Simulation summary

Compound	Space group	Case	Functional	Remark	Calculated band gap [eV]	lab value
AlIn3Sn2S2	C2	-	HSE06	-	0.49	-
Rh$_3$Pt	P4/mmm	-	LDA	-	0.00	-
rhombohedral germanium telluride	-	uniaxially strained by -1% along [1$\bar{1}$00]	MN12-SX	-	1.26	unstrained GeTe (R3m): optical gap = 0.5 eV
InBr$_2$I	P$\bar{1}$	at 2 GPa	LDA	-	1.39	-
ordered Ba$_{0.5}$Ca$_{0.5}$Ga$_2$O$_4$	Imm2	-	r²SCAN+D3(BJ)-ATM	-	3.84	-
Nb$_4$Ta$_3$	I4/mmm	-1.6% equibiaxial strain in (001)	MS-B86bl	-	0.00	-
CaCu2Te2	P-3m1	-	HSE06	-	1.92	-
Zn$_4$BeS$_3$Te$_2$	R3m	-2% equibiaxial strain in (10$\bar{1}$0)	HSE06	-	1.34	-
ordered BeZn$_{0.5}$Cd$_{0.5}$S$_2$	Pc	at the lattice parameters of Be$_2$ZnCdSe$_4$	HSE06	-	3.37	-
ordered Mg$_{1.5}$Hg$_{0.5}$MnSe$_3$	P3m1	-	HSE06	not the ground state	1.55	-
ordered In$_{0.25}$Ga$_{0.75}$P$_{0.5}$Sb$_{0.5}$	P3m1	+3% equibiaxial strain in (0001)	HSE06	-	0.00	-
silver indium telluride (AgInTe$_2$)	I$\bar{4}$2m	+1% equibiaxial strain in (110)	evGW0@r²SCAN	-	1.89	unstrained AgInTe2 (I-42d): band gap = 0.96 eV
In$_3$BN$_4$	P$\bar{4}$3m	at 6 GPa	LDA	-	0.00	-
rubidium hydrosulfide (RbHS)	Cmcm	+1% equibiaxial strain in (001)	HSE06	-	4.19	-
CuIr$_2$Hf	P4/mmm	-	TPSS	-	0.00	-
In3Ga5As8	R3m	on the lattice of In3Ga5P8	HSE06	-	1.22	-
Ag$_3$La$_2$Si	Pmm2	-	HSE06	-	0.00	-
Pd2AuZn3	P4/mmm	+0.5% biaxial strain in the (001) plane	revTPSS	-	0.00	-
ScAgSe2	P3m1	on the lattice of ScAgS2	LDA	-	0.55	-
Mg2Ta2IBr7	Cm	on the lattice of Mg2V2IBr7	HSE06+D3(BJ)	doubtful	0.42	-
Y4AsSb3	Cmmm	-	r²SCAN	-	0.00	-
ThSe$_2$Cl$_2$	C2/m	-	HISS+SOC	-	2.27	-
Eu4SSe2Te	Cmmm	-	TASK	-	0.00	-
Al$_6$P$_2$AsSb$_3$	P3m1	-	HSE06	-	0.99	-
GaInZn$_4$O$_7$	P6$_3$/mmc	uniaxially strained by +1% along [1$\bar{1}$00]	RS-DDH	-	3.39	GaInZn4O7 (amorphous): optical gap = 2.85 eV (298 K, nominal target composition, film Zn content differs, Tauc plot)
hexagonal cadmium telluride	-	-	HSE06	-	1.54	CdTe (wurtzite, P63mc): band gap = 1.53 eV (nanostructure, micro-photoluminescence)
InBiO4	Cmmm	+1.5% biaxial strain in the (001) plane	HISS	-	2.07	-
AlCu$_2$CaS$_4$	I$\bar{4}$2m	-	HSEsol+SOC	-	0.00	-
ScMgNO	P4/mmm	uniaxially strained by -2.4% along [001]	HSE06	-	2.00	-
SnMg$_3$SrN$_4$	Cm	(001) in-plane biaxial strain of +2.25%, no out-of-plane cell relaxation	evGW@r²SCAN	-	2.35	-
MoTiCAs	P6$_3$mc	-	LDA	-	0.00	-
monoclinic HfO2	P21/c	+1% biaxial strain in the (010) plane	HSE06	-	5.70	unstrained HfO2 (monoclinic, P21/c): band gap = 5.7 eV